Calculated properties

C1 Pb1 Si1 Sn1 (space group P3m1); r2SCAN; volume 22.4 Å³/atom
CsCl-type PtAl; BEEF-vdW; volume 14.9 Å³/atom
wurtzite SiC, uniaxially strained by -4.5% along [0001]; r2SCAN; volume 9.9 Å³/atom [lab value: unstrained SiC (P63mc): volume = 10.34 Å³/atom (diffraction)]
Co1 Cu1 Ni1 Ta1 (space group Pmmm); r²SCAN+rVV10; volume 12.2 Å³/atom
zinc-blende CaTe; TM; volume 43.7 Å³/atom [lab value: CaTe (Fm-3m): volume = 31.93 Å³/atom (diffraction)]
Be1 Mg1 Se2 (space group P-4m2); PBEsol; volume 21.2 Å³/atom
Ba2 H4 Pt1 (space group I4/mmm); r2SCAN; volume 17.4 Å³/atom
S2 Se2 Sn1 Ti1 (space group P3m1), at a pressure of 2 GPa; r²SCAN+rVV10; volume 21.7 Å³/atom
La1 N1 Ru2 Si2 (space group I4/mmm), uniaxially strained by +1.5% along [110]; HSE12s; volume 15.8 Å³/atom
Co2 Ge1 Ru1 Si2 (space group P4mm); PBEsol; volume 11.6 Å³/atom
Cu2 Pb1 Se4 Zn1 (space group I-4), at a pressure of 6 GPa; HISS; volume 21.9 Å³/atom
Cu1 Ge2 N1 Zr1 (space group P4/mmm); PBEsol; volume 15.3 Å³/atom
K1 Rb1 Se2 Zn1 (space group Ima2); r²SCAN0+SOC; volume 30.8 Å³/atom
Ag1 Cr4 Ni1 S8 (space group F-43m); r2SCAN (remark: doubtful); volume 17.8 Å³/atom
Cu1 Rh2 Ru1 Ta8 (space group I4/mmm); r²SCAN+SOC; volume 16.5 Å³/atom
Cu2ZnGeTe4 (space group I-4); LDA; volume 26.2 Å³/atom
Ca2 Cu2 Sn1 (space group Cmmm); HSE06; volume 22.9 Å³/atom
Cr2Ta2C3 (space group C2/m), +2% biaxial strain in the (010) plane; SevenNet-l3i5 (machine-learned potential); volume 11.2 Å³/atom
Mg3ZnO4 (space group P3m1), +1.5% biaxial strain in the (0001) plane; PBEsol; volume 12.1 Å³/atom
AgAuTe2 (space group C2/m); vdW-DF; volume 30.9 Å³/atom
1T-TiTe2; optB88-vdW; volume 27.7 Å³/atom [lab value: volume = 26.76 Å³/atom (diffraction)]
TaVRu2 (space group P4/mmm); PBEsol; volume 14.4 Å³/atom
Nb1 Ru1 Ta2 (space group P4/mmm); HSE06; volume 16.5 Å³/atom
Nb1 O4 Sr2 (space group I4/mmm), at a pressure of 5 GPa; HSE06; volume 14.0 Å³/atom